Computed values

* Hf3Os2Sb2 in I4/mmm: DFT-r2SCAN crystal density 12.66 g/cm³, E_hull (compound itself excluded from the hull) 125 meV atom⁻¹, cohesive energy (E_coh) 6.29 eV/atom, DOS at the Fermi level 0.31 per eV per atom
* Mn(H2PO4)2 in C2/c, (201) surface: r2SCAN+U+rVV10 (remark: perhaps lowered by a distortion) specific surface energy 0.24 J/m2
* Al3C in R-3m: r2SCAN+rVV10 crystal density 2.90 g/cm³, E_hull (compound itself excluded from the hull) 116 meV atom⁻¹, cohesive energy (E_coh) 4.75 eV/atom, DOS at the Fermi level 0.25 per eV per atom
* Ga3Pt2 in P-3m1: r2SCAN+rVV10 crystal density 12.30 g/cm³, E_hull (compound itself excluded from the hull) 17 meV atom⁻¹, cohesive energy (E_coh) 4.90 eV/atom, DOS at the Fermi level 0.24 per eV per atom
* BiBO3 in Cc: DFT-r2SCAN V/N 12.9 A^3/atom; vs measured: BiBO3 (P21/c): volume 13.07 Å³/atom (diffraction)
* CaThPa2O8 in P4/mmm: DFT-r2SCAN ΔHf -3.96 eV/atom
* AlGaRu2Si in I4mm: DFT-r2SCAN net spin moment 0.00 μB/atom
* CuAu-ordered Ga2SbAs in P-4m2, interstitial H: the study of a defect (r2SCAN+rVV10, against HSE06's band edges) defect formation energy at mid-gap under the most favorable growth conditions 1.86 eV
* Ca3Mg2As2Te2 in R-3m: diffusion Monte Carlo on cohesion (with LDA's fixed nodes, against r2SCAN+rVV10) cohesive energy correction ΔE_coh from diffusion quantum Monte Carlo -0.17 eV/atom
* HgMo2Te4 in P-3m1: r2SCAN+rVV10 (remark: with spin-orbit coupling) E_hull (compound itself excluded from the hull) 31 meV atom⁻¹
* Ca5Ge2S5Se2 in P2_1/m: DFT-r2SCAN calculated minimum direct band gap 0.82 eV
* Ir3Rh2 in I4/mmm: DFT-r2SCAN V/N 14.0 A^3/atom
* AsB7O12 in P2_1/c: DFT-r2SCAN (remark: with most of the surface rearranged) average surface energy of the equilibrium crystal shape 0.17 J/m2, percentage area of the main crystallographic form in the equilibrium habit 44 %, flatness of the crystal's equilibrium form 1.86
* Cd14Se16Sn in Cm: r2SCAN+rVV10 V/N 28.4 A^3/atom
* Ca2GaIr3 in R-3m: DFT-r2SCAN V/N 17.8 A^3/atom
* BiLu2O2 in I4/mmm: a learned potential, quasi-harmonic to first order, on a structure that the potential relaxed and DFT didn't αL (directional avg., 300 K, ML potential) 11.7 ppm/°C, mean linear thermal expansion coefficient from 300 to 1000 K predicted by a machine-learning potential 12.4 ppm/°C, Grüneisen parameter γ at 300 K (MLIP) 1.48, thermal pressure coefficient αK_T at 300 K (MLIP) 2.78 MPa/K, linear thermal expansion coefficient along the a axis at 300 K from a machine-learning potential 11.5 ppm/°C, linear thermal expansion coefficient along the b axis at 300 K from a machine-learned potential 11.5 ppm/°C